Calculated properties

LiMg2 (space group P63/mmc), -1% uniaxial strain along [0001] by r²SCAN (remark: doubtful) => near-Fermi-level density of states (DOS, window half-width ≈ 0.2 eV) 0.362 states/eV per atom
CaCdO2 (space group P4/mmm) by HSE06+SOC => calculated minimum direct band gap 2.853 eV [expt.: Cd0.5Ca0.5O (alloy, Fm-3m): optical gap 2.83 eV]
Mg2O6SiSn (space group Cm) by AM05 => electron effective mass m* 0.40 m0
K2AgAsI6 (space group Fm-3m), at 2 GPa by MACE-MPA-0 (machine-learned potential) => atomic volume 37.2 A^3/atom
Nb2O5 (space group Pbam), uniaxially strained by -0.5% along [010] by r²SCAN => atomic volume 17.2 A^3/atom [expt.: unstrained Nb2O5 (C2/c): volume 11.91 Å³/atom (diffraction)]
SnGeSi4N8 (space group Pm), +1.5% biaxial strain in the (001) plane by GFN1-xTB (tight binding) => electron effective mass m* 1.41 m0
C2HgInLa6 (space group P4/mmm) by SevenNet-0 (machine-learned potential) => stiffness matrix element C44 15.61 GPa
MoTe4W, 2D sheet by HSE06@PBE => calculated energy gap 1.68 eV
Cd3SeTe2 (space group C222) by r²SCAN => crystallographic density Dx 6.303 g/cm3, mean nearest-neighbour distance 2.787 Å, cell length a 4.527 Å, lattice parameter b 7.612 Å, c lattice constant 10.27 Å, average distance from the Cd site to its 4 nearest neighbors 2.812 Å
AgScS2 (space group R3m) by GGA-PBE => isotropic shear modulus μ (Hill approximation) 23.58 GPa, Young's modulus (Voigt–Reuss–Hill average) 63.37 GPa, stiffness matrix element C11 100.2 GPa, stiffness matrix element C12 39.70 GPa, stiffness matrix element C13 48.54 GPa
AuNiSn2 (space group P-6m2) by DFT-LDA => calculated energy gap 0.00 eV
C2HfSi (space group P3m1) by GGA-PBEsol => atomic volume 12.9 A^3/atom
SnGe3Se4 (space group Pm) by SevenNet-l3i5 (machine-learned potential) (remark: doubtful: it includes the strain energy of another functional's geometry) => formation energy per atom -0.27 eV per atom
Li4O4W (space group I4/m) by PET-OMAD-S (machine-learned potential) => isotropic shear modulus μ (Hill approximation) 75.93 GPa, Young's modulus (Voigt–Reuss–Hill average) 180.4 GPa, stiffness matrix element C11 218.8 GPa, stiffness matrix element C12 152.9 GPa, stiffness matrix element C13 -29.26 GPa, stiffness matrix element C33 260.3 GPa
CdInAlO4, sheet by TPSS (remark: doubtful) => VBM depth below vacuum 4.81 eV
CrNa4O4 (space group P-1) by PBE+U => net magnetization 0.22 μB per atom
B2 AlRu, under 3 GPa pressure by PET-OMat-S (machine-learned potential) => atomic volume 13.4 A^3/atom [expt.: AlRu (Pm-3m) at ambient pressure: volume 13.39 Å³/atom (diffraction)]
Mg2SSe3Zn2 (space group P3m1), +0.5% (0001) biaxial strain by PBE0@PBE => calculated minimum direct band gap 3.639 eV
AlGaN2 (space group Cm), -1% (100) biaxial strain by PBE0@PBE => calculated energy gap 5.06 eV
Cd2SSe (space group Cm), ordered Cm structure with 50% unlike-atom pairs by Stillinger-Weber (force field) => energy measured from that of the Cm ordering with an unlike-pair fraction of 44% -0.738 meV/atom
AgCl8CuSc2 (space group P-4) by SevenNet-l3i5 (machine-learned potential) => incompressibility 5 GPa
MoSSe, 2D sheet, biaxially strained in plane by -3% by PET-OMat-S (machine-learned potential) => strain energy 23.93 meV/atom, avg. in-plane σ2D (tension > 0) -4.381 N/m
I4Zr (space group P-43m) by rev-vdW-DF2 => atomic volume 46.4 A^3/atom
BiSbSeTe2, sheet, +0.8% uniaxial strain in its plane, at right angles to a shortest lattice vector by HSE06@PBE (remark: doubtful: the k-points may have missed a band edge, or a crossing of bands) => calculated energy gap 1.13 eV
LaLuO3 (space group P21/m) by PW91 => electron effective mass m* 1.40 m0
Nb2Si (space group Fm-3m) by GGA-PBE => incompressibility 156 GPa
WZ AsIn by r2SCAN+D3(BJ)-ATM => atomic volume 28.2 A^3/atom [expt.: AsIn (F-43m): volume 27.79 Å³/atom (diffraction)]
AgAl2Cu (space group Pmmm) by GGA-PBEsol => near-Fermi-level density of states (DOS, window half-width ≈ 0.2 eV) 0.251 states/eV per atom, Fermi velocity averaged over the Fermi surface 11.03 10⁵ m/s
Sb (space group Pm-3m) by PW91 (remark: doubtful) => near-Fermi-level density of states (DOS, window half-width ≈ 0.2 eV) 0.472 states/eV per atom
anatase TiO2 (space group I41/amd), -1.5% biaxial strain in the (001) plane by GGA-PBE => ε(0) 46.3 [expt.: unstrained TiO2 (anatase, I41/amd): static permittivity 31]
Cs2MnSnTe4 (space group Fddd) by GGA-PBE => net magnetization 0.62 μB per atom
Al2CuPt (space group P-3m1) by PET-MAD-S 1.6 (machine-learned potential) => formation energy per atom -0.50 eV per atom